Q: What does DFT-LDA give for monoclinic Mo3S4Se2 [Cm, no. 8]?
A: The average volume per atom is 17.9 Å^3/atom.

Q: What does HSE06@PBE give for the (100) surface of orthorhombic ZnGeN2 [Pna21] (8.3 Å film)?
A: The theoretical VBM–CBM gap is 2.13 eV.
As measured, bulk ZnGeN2 (Pna21) has a band gap of 3.4 eV (photoluminescence).

Task: estimate the GGA-PBEsol result for TaNbO5 [P2/m].
Answer: cell length a 3.837 angstrom, b-axis lattice constant 7.716 angstrom and c-axis lattice parameter 6.767 angstrom

Q: What does r²SCAN+rVV10 give for a tin-for-bismuth substitution (next to 4 Se and 2 Te) in triclinic BiSbSeTe2 [P1, no. 1] (substituted fraction x = 1/6)?
A: The theoretical widest gap in the density of states around EF is 0.365 eV and the theoretical E_gap (HOMO-LUMO) is 0.000 eV.

Q: What does PBE+U give for the (010) face of rhombohedral Zn3Mg2Te5 [R3m, no. 160] (t_film = 4.4 Å) (remark: doubtful: it includes the strain energy of another functional's geometry)?
A: The surface energy σ is 0.21 J m-2.

Task: estimate the GGA-PBE result for the (11-20) face of rhombohedral ZnYPO [R-3m, no. 166] (t_film = 9.6 Å).
Answer: electron affinity (EA) 2.61 eV

Task: estimate the PBE+D3(BJ) result for monoclinic Bi2Sb4Se2Te7 [Cm, no. 8].
Answer: E_f -0.19 eV atom⁻¹

Task: estimate the PET-MAD-S 1.6 (machine-learned potential) result for the (11-20) face of trigonal Ge3C [P3m1, no. 156] (t_film = 9.1 Å).
Answer: surface energy σ 0.53 J m-2

Q: What does GGA-PBEsol give for indium(III) antimonide-I?
A: The average volume per atom is 34.3 Å^3/atom.
Experimentally, InSb (F-43m) has a volume of 34.12 Å³/atom (diffraction).

Task: estimate the GGA-PBE result for the (110) surface of zinc-blende SiGe [F-43m] (7.9 Å film, hydrogen-capped).
Answer: electron affinity (EA) 3.33 eV

Q: What does PBE+D3(BJ) give for 2H-tin(IV) sulfide [P-3m1, no. 164]?
A: The electron effective mass m* is 0.38 m0.

Task: estimate the r2SCAN meta-GGA result for monoclinic Cu5Pt [C2/m, no. 12].
Answer: E_f -0.08 eV atom⁻¹

Q: What does r2SCAN meta-GGA give for D023 zirconium trialuminide?
A: The cell length a is 3.998 angstrom and the c-axis lattice parameter is 17.21 angstrom.
In the lab, it shows a = 4.009, c = 17.261 Å (diffraction).

Q: What does r2SCAN meta-GGA give for cubic CsPbBr3 [Pm-3m]?
A: The average volume per atom is 41.8 Å^3/atom.
Experiment gives it a volume of 40.45 Å³/atom (diffraction).

Q: What does GGA-PBEsol give for the (010) surface of PtPdGe2 [Pmn21] (11.4 Å film)?
A: The surface energy σ is 1.54 J m-2.

Q: What does r2SCAN meta-GGA give for the (110) face of bcc gold (t_film = 11.5 Å)?
A: The WF is 5.08 eV.
When Au (fcc, (110) 1x2 reconstructed, Fm-3m) is measured, the work function is 5.28 eV ((110) face, UPS secondary electron cut-off).

Q: What does GGA-PBE give for the (111) face of silicon-I (H-terminated 9.4 Å slab)?
A: The excess energy per unit surface area vs. the bulk and free H2 molecules is 0.113 J m-2.

Q: What does PET-MAD-S 1.6 (machine-learned potential) give for the (10-10) face of hexagonal MoW2N3 [P-62m, no. 189] (t_film = 8.6 Å)?
A: The surface energy σ is 2.19 J m-2.

Q: What does GGA-PBE give for the (100) face of orthorhombic nickel monosilicide (NiSi) [Pmmn, no. 59] (t_film = 8.9 Å)?
A: The theoretical VBM–CBM gap is 0.00 eV.
As measured, bulk NiSi (Pnma) has a band gap of 0 eV (a metal, no gap).

Task: estimate the r2SCAN meta-GGA result for a neutral hydrogen self-interstitial in cotunnite-type calcium hydride [Pnma, no. 62] (24-atom simulation cell, Ca-rich chemical potentials).
Answer: energy of formation 2.85 eV

Task: estimate the PBE+D3(BJ) result for a silicon-for-nitrogen substitution (next to 1 B) in tetragonal Ca3BN3 [P4/mmm, no. 123] (substituted fraction x = 1/12) (remark: doubtful: it includes the strain energy of another functional's geometry).
Answer: energy of substitution 4.71 eV

Q: What does PET-MAD-S 1.6 (machine-learned potential) give for the neutral silicon vacancy in cubic Si4GeC3 [P-43m, no. 215] (vs. pure elements, 32 atoms/cell)?
A: The energy of formation is 1.80 eV.

Q: What does BLYP give for the (001) surface of rock-salt MgS [Fm-3m] (10.4 Å film)?
A: The E_vac − E_VBM is 5.16 eV.

Q: What does WC give for zinc-blende GaSb [F-43m]?
A: The average volume per atom is 28.5 Å^3/atom.

Q: What does LAK give for the neutral tantalum vacancy in tetragonal RuTaN [P4/nmm, no. 129] (vs. pure elements, 24 atoms/cell) (remark: doubtful: it includes the strain energy of another functional's geometry)?
A: The energy of formation is 0.89 eV.

Task: estimate the GGA-PBE result for a sheet of orthorhombic Sn2SSe [Pmc21, no. 26] (2L) (remark: doubtful).
Answer: electron affinity (EA) 3.64 eV

Task: estimate the rSCAN result for the neutral aluminum vacancy in AlFe2B2 MAB phase (vs. pure elements, 25 atoms/cell) (remark: doubtful: it includes the strain energy of another functional's geometry).
Answer: energy of formation 3.02 eV

Q: What does GGA-PBEsol give for the (110) surface of L10 CuNi [P4/mmm] (5.2 Å film)?
A: The surface energy σ is 2.34 J m-2.

Task: estimate the GFN1-xTB (tight binding) result for cubic GaAl3P4 [P-43m, no. 215].
Answer: highest Γ-point phonon frequency of the simulation cell 369.1 1/cm and excess enthalpy over a mechanical mixture of F-43m AlP and F-43m GaP -35.37 meV atom⁻¹

Task: estimate the GGA-PBEsol result for the (100) face of orthorhombic Pt2GeSi [Pmn21, no. 31] (t_film = 5.5 Å).
Answer: mean density of states in a window of roughly ±0.2 eV centred on EF 0.439 states/eV per atom

Q: What does MACE-MPA-0 (machine-learned potential) give for a cadmium-for-indium substitution (site 3 of 3) in rhombohedral AlIn3O6 [R3, no. 146] (substituted fraction x = 1/12)?
A: The energy of substitution is 1.63 eV.

Q: What does PET-MAD-S 1.6 (machine-learned potential) give for Th [Fm-3m]?
A: The average volume per atom is 30.7 Å^3/atom.
Measurements on it find a volume of 32.86 Å³/atom (diffraction).